Simulation summary

MACE-MPA-0+D3(BJ) (machine-learned potential) predicts that Ge1 O8 Pb2 Zn2 (space group C2/m) has an arithmetic mean of the Voigt and Reuss shear moduli of 30.75 GPa, a VRH-averaged elastic modulus E of 79.52 GPa, a ν_VRH of 0.293, a speed of sound (longitudinal, polycrystalline) of 3.845 km s⁻¹, an aggregate shear-wave velocity VS of 2.079 km s⁻¹ and a Debye temperature derived from elastic moduli of 290.9 K.
DFT (PBEsol) gives Hg1 In4 S3 (space group P2/c) a DOS within ~0.4 eV of EF of 0.301 states/eV per atom.
PBEsol+DMFT gives Al1 Nb3 Ti1 W3 (space group R3) (+1.5% [11-20] uniaxial strain) a largest persistent d-electron local moment in the paramagnet of 0.094 μ_B, a max. instantaneous d moment of 1.729 μ_B and a quasi-particle mass in units of the bare band mass of 1.062.
LAK gives Fe1 Na1 P2 Ru1 (space group F222) (F222-type ordering) a DOS within ~0.4 eV of EF of 0.486 states/eV per atom.
PET-OMat-S (machine-learned potential) predicts that Hg3 S1 Te2 (space group Imm2) has an atomic volume of 33 Å³/atom.
PBEsol+D3(BJ) gives CH4N2Se (space group P21212) (at p = 3 GPa) a calculated bandgap of 2.2 eV.
HSE06 hybrid DFT gives Mg2 Se2 Te1 Zn1 (space group I-4m2) (under +1.12% shear between [100] and [001]) a mean nearest-neighbour distance of 2.573 Å, a minimum distance from Te to its nearest neighbors of 2.743 Å and a longest Te–neighbour distance in the first coordination sphere of 2.751 Å.
HSE06 hybrid DFT predicts that Cs1 S8 Y5 (space group C2/m) has a calculated bandgap of 3.1 eV.
r2SCAN+SOC gives Al1 La4 Zn2 (space group R-3m) an atomic volume of 29 Å³/atom.
SG4 predicts that Pd3 Y2 Zn1 (space group P4/mmm) ((001)-plane biaxial strain: +2%) has an atomic volume of 19 Å³/atom.
DD-RSH-CAM predicts that Kr (space group Fm-3m) has a calculated direct band gap of 12.56 eV. In the lab, Kr (solid, Fm-3m) shows a band gap of 11.6 eV (single crystal).
r2SCAN meta-GGA predicts that Zn4InPbSi2As8 (space group Amm2) (+2% uniaxial strain along [010]) has a longest In–neighbour distance in the first coordination sphere of 2.656 Å and a mean transverse strain ε_trans of -0.609 %.
MN12-L gives C1 Nb2 Se2 (space group R-3m) a DOS within ~0.2 eV of EF of 0.206 states/eV per atom.
DFT-LDA gives P1 Pt3 Sr4 (space group Pmm2) a calculated bandgap of 0.0 eV.
DFT (PBEsol) gives Al3 Ru7 (space group C2/m) a DOS within ~0.2 eV of EF of 0.781 states/eV per atom, an arithmetic mean of the Voigt and Reuss shear moduli of 106.8 GPa, a VRH-averaged elastic modulus E of 281.3 GPa, a ν_VRH of 0.317, a speed of sound (longitudinal, polycrystalline) of 6.396 km s⁻¹ and an aggregate shear-wave velocity VS of 3.314 km s⁻¹.
HISS predicts that Al1 Ga2 Lu1 Ni4 (space group R-3m) has an atomic volume of 14 Å³/atom.
rev-vdW-DF2 predicts that Au2 C2 N2 O1 S1 (space group Pm) (lattice parameters set to Ag2N2C2SO values) has a mean nearest-neighbour distance of 1.457 Å and a ⟨dNN⟩ (Au site, 2-fold coordination) of 2.027 Å.
PET-OMAD-S (machine-learned potential) predicts that Cu1 La1 S3 Sr1 (space group Cmcm) (-0.8% [010] uniaxial strain) has an energy relative to the unstrained structure of 0.185 meV/atom and an applied uniaxial stress (σ > 0 for tension) of -0.327 GPa.
HSE06 hybrid DFT gives Ge (space group P43212) ((100)-plane biaxial strain: +3%) an atomic volume of 22 Å³/atom. As measured, unstrained Ge (P43212) has a volume of 20.45 Å³/atom (diffraction).
vdW-DF3-opt2 gives Rh2AgGe (space group Fm-3m) a bulk modulus of 193 GPa.
rev-vdW-DF2 predicts that O3 Pd1 Te1 (space group P21/m) has a lowest zone-centre optic mode frequency (negative when imaginary) of 87.21 1/cm, an energy at which optical absorption first reaches 10 per micrometre of 1.688 eV, a power reflection coefficient at 589 nm of 28.47 %, an index of refraction at 589 nm of 2.986, an extinction coefficient κ (λ = 589 nm) of 0.900 and an index of refraction at 193 nm of 1.660.
evGW@r2SCAN gives Sr3MoO6 (space group C2/m) (at 5 GPa) an energy at which optical absorption first reaches 10 per micrometre of 5.154 eV, a power reflection coefficient at 589 nm of 11.76 %, an index of refraction at 589 nm of 2.044, an extinction coefficient κ (λ = 589 nm) of 0.000, an index of refraction at 193 nm of 2.070 and an extinction coefficient κ (λ = 193 nm) of 1.539.
PET-OMat-S (machine-learned potential) gives ZrMo3V2N6 (space group P3m1) a formation energy from the elements of -0.8 eV atom⁻¹.
DFT (PBEsol) gives Ti3NbN (space group Pm-3m) a ν_VRH of 0.299, a speed of sound (longitudinal, polycrystalline) of 7.116 km s⁻¹, an aggregate shear-wave velocity VS of 3.811 km s⁻¹ and a Debye temperature derived from elastic moduli of 524.5 K.
r2SCAN+SOC predicts that Al8 Mn4 U1 (space group I4/mmm) (remark: doubtful) has a magnetization M of 0.6 μ_B/atom.
PET-OMat-S (machine-learned potential) gives Al3 Ga1 N4 (space group R3m) an arithmetic mean of the Voigt and Reuss shear moduli of 119.4 GPa, a VRH-averaged elastic modulus E of 294.8 GPa, an elastic stiffness c11 of 377.7 GPa, an elastic stiffness c12 of 105.2 GPa, an elastic stiffness c13 of 72.60 GPa and an elastic stiffness c33 of 410.4 GPa.
HSEsol predicts that Cu4 Ti1 Y1 Zr6 (space group I4mm) has a calculated bandgap of 0.0 eV.
r2SCAN meta-GGA predicts that Au3 In2 Pd3 (space group Pmmm) (remark: doubtful: the k-mesh, or the interpolation on it, may be too coarse) has a DOS within ~0.2 eV of EF of 0.357 states/eV per atom.
r2SCAN meta-GGA predicts that AlBr2I (space group C2/m) has a me* of 1.05 m_0.
MACE-MPA-0 (machine-learned potential) gives As3 Ga7 N1 P3 (space group R3m) a bulk modulus of 75 GPa.
rSCAN gives Ta3B2 (space group P4/mbm) a DOS within ~0.2 eV of EF of 0.240 states/eV per atom.
SCAN gives Ag1 Au1 Cs6 O2 (space group P-6m2) a calculated bandgap of 1.6 eV.